Simulation summary

- alpha-cristobalite SiO2 in P43212, (001) surface, 5.2 Å film: PBE+D3 CBM depth below vacuum 4.16 eV [experiment: SiO2 (amorphous): electron affinity = 0.9 eV (298 K)]
- Ge2N2O in Cmc21, (110) surface plane, film thickness 9.8 Å: LDA CBM depth below vacuum 4.68 eV
- ZrOS in P213, (001) surface plane, film thickness 5.7 Å: LDA CBM depth below vacuum 3.49 eV
- In2SeS in R3m, sheet, layer count 2: PBE+D3 (remark: doubtful) CBM depth below vacuum 5.01 eV
- BaZnF4 in Cmc21, (110) surface plane, film thickness 12.1 Å: PBE0@PBE CBM depth below vacuum 0.78 eV
- CsTlClI in P4mm, (110) surface plane, film thickness 3.5 Å: GGA-PBEsol CBM depth below vacuum 1.82 eV
- rh-In2O3, (0001) surface plane, film thickness 7.3 Å: rVV10 CBM depth below vacuum 5.14 eV [experiment: In2O3 (Ia-3): electron affinity = 4.5 eV]
- rock salt SnSe, (001) surface plane, film thickness 15.0 Å: HSE CBM depth below vacuum 3.75 eV [experiment: SnSe (orthorhombic (GeS-type, Pnma)): electron affinity = 4.03 eV ((100) face, photoemission plus optical absorption)]